Calculated properties

formula  symmetry  case  measured  method  result
ordered Cd$_{0.5}$Zn$_{0.5}$Te  P3m1, #156  +1.6% uniaxial strain along [1-100]  -  SevenNet-l3i5 (machine-learned potential)  energy relative to the unstrained structure 0.975 meV/atom; uniaxial stress (+ tensile, − compressive) 0.597 GPa
ZrTiSi2  Pmmn  -  -  PBE  density of electronic states g(E) within roughly 0.2 eV on either side of the Fermi level 0.407 states/eV per atom
rock-salt BaS  Fm-3m  -  smallest direct gap 3.94 eV (NaCl structure, 2 K, at X)  GW (G₀W₀@LDA)  computed minimum direct energy gap 3.702 eV
NbP  I4$_{1}$md, #109  +0.75% biaxial strain in the (001) plane  -  PBEsol  out-of-plane strain normal to (001) -0.766 %
fcc Cu  -  -  volume 11.83 Å³/atom (diffraction)  PBE  cell volume per atom 12.1 Å^3/atom
BaPbHf2O6  I4mm  -  -  PW91  electron effective mass m* 0.43 m_e
SiGa  I$\bar{4}$m2, #119  -  -  PBE  density of electronic states g(E) within roughly 0.2 eV on either side of the Fermi level 0.406 states/eV per atom; average band velocity magnitude at E$_{F}$ 12.00 10⁵ m/s
ordered AlP$_{0.25}$Sb$_{0.75}$  Pmm2, #25  +1% biaxial strain in the (001) plane  -  PET-OMat-S (machine-learned potential)  lowest optical-branch frequency at the BZ center (negative for an imaginary mode) 60.59 cm^-1
AlMn$_{2}$O$_{4}$  Imma, #74  -  -  HSEsol  maximum local spin moment 3.902 μ_B
Nb$_{2}$TiHf$_{3}$N$_{6}$  C2/m, #12  -1.5% uniaxial strain along [001]  -  r²SCAN  cell volume per atom 10.9 Å^3/atom
AlSc$_{2}$YN$_{4}$  Cm, #8  -  -  r2SCAN+rVV10  electron effective mass m* 0.30 m_e
W2GeSi3  Amm2  -1% uniaxial strain along [100]  -  PBE  energy relative to the unstrained structure 1.965 meV/atom; uniaxial stress (+ tensile, − compressive) -4.341 GPa
SnSi3CGe3  Cm  +1% biaxial strain in the (100) plane  -  PET-OMat-S (machine-learned potential)  cell volume per atom 20.5 Å^3/atom
Cu2GeTe3  Cc  -  -  r²SCAN  density of electronic states g(E) within roughly 0.4 eV on either side of the Fermi level 0.191 states/eV per atom
LaNaS$_{2}$  R$\bar{3}$m, #166  -  -  revPBE  electron effective mass m* 0.71 m_e
Hf$_{2}$Y$_{2}$O$_{7}$  C2/m, #12  -  -  PBEsol  elastic-constant Debye temperature T$_{D}$ 296.3 K